Computed values

formula, space group, case, experiment, functional, remark, result
SrRu₂SiP, "I4mm, tetragonal", -, -, r2SCAN, -, atomic volume 18.1 Å³ per atom
Sc₂CI₂, "P3̄m1, trigonal", -, -, HSE06+D3, -, computed Eg 0.70 eV
CsKTeSe, "P3m1, trigonal", -, -, rSCAN, -, atomic volume 44.6 Å³ per atom
CaPS₃, "R3̄, rhombohedral", +1.5% [11̄00] uniaxial strain, -, PET-OMat-S+D3(BJ) (machine-learned potential), -, energy difference ΔE with respect to the unstrained lattice 0.841 meV/atom; axial stress under uniaxial loading (tensile positive) 0.812 GPa
Fe6Co2Pt3Ni, Amm2, -, -, PBEsol, -, DOS near EF (about ±0.4 eV) 1.044 states/eV per atom; spin polarization around the Fermi energy -26.52 %; highest spin magnetic moment among all atomic sites 2.716 Bohr magnetons
TaSn₂SSe₅, "P3m1, trigonal", biaxially strained by -0.75% in the (0001) plane, -, r2SCAN+D3(BJ), -, perpendicular strain ε⊥ along the (0001) normal 0.505 %
CsTlTaCl₆, "P3m1, trigonal", biaxially strained by +1.5% in the (0001) plane, -, r2SCAN, -, atomic volume 29.8 Å³ per atom
Sc₄ZrHg, "P4/mmm, tetragonal", -, -, rev-vdW-DF2, -, computed Eg 0.00 eV
PuSb, "P6₃/mmc, hexagonal", -, -, r2SCAN, -, lowest zone-center optical phonon frequency (negative if imaginary) 70.19 1/cm
TaCu5, C2/m, -, -, PBEsol, -, ΔEf 0.10 eV atom⁻¹
LaTaN₂O, "Fmmm, orthorhombic", -1.5% [100] uniaxial strain, -, SevenNet-l3i5 (machine-learned potential), -, atomic volume 13.2 Å³ per atom
Mo₂FeB₂, "P4/mbm, tetragonal", -, -, r2SCAN+rVV10, -, net magnetization 0.47 μB per atom
Co₃Pd, "P6̄m2, hexagonal", constrained to the Co₃Ni lattice, -, mBEEF, -, net magnetization 1.37 μB per atom
Ni₇Pd₂, "P6̄2m, hexagonal", -, -, PBEsol, -, net magnetization 0.60 μB per atom
SnGe₂SiO₈, "Cmmm, orthorhombic", "+1.6% [010] uniaxial strain, lateral dimensions fixed", -, PBEsol, -, CBM effective mass 0.24 m0
C₈H₆I₄, "P1̄, triclinic", at 6 GPa, -, HSE06+D3(BJ), -, CBM effective mass 1.58 m0
Pb₂MgGeS₄, "Pmm2, orthorhombic", -, -, r2SCAN, doubtful, hole effective mass mh* harmonically averaged over directions 0.139 m0
PbHgTe₂, "Amm2, orthorhombic", -, -, r2SCAN+rVV10, -, DOS near EF (about ±0.2 eV) 0.533 states/eV per atom
Rh5GaP, P4/mmm, -, -, PBEsol, -, lowest zone-center optical phonon frequency (negative if imaginary) 97.86 1/cm
KCdPS₄, "I4̄, tetragonal", -, -, r2SCAN, -, CBM effective mass 0.65 m0
TiCo₄Al₃, "I4/mmm, tetragonal", at 12 GPa, -, PBEsol, -, atomic volume 11.0 Å³ per atom
VAu, "P4/mmm, tetragonal", -, -, PBEsol+DMFT, -, computed Eg 0.00 eV
Ge6H18F2N2Pd, C2/m, -, -, rVV10, -, ΔEf -0.13 eV atom⁻¹
15R-SiC, R3m, -0.8% uniaxial strain along [1-100], unstrained SiC (P3m1): volume = 10.33 Å³/atom (diffraction), r2SCAN, -, atomic volume 10.3 Å³ per atom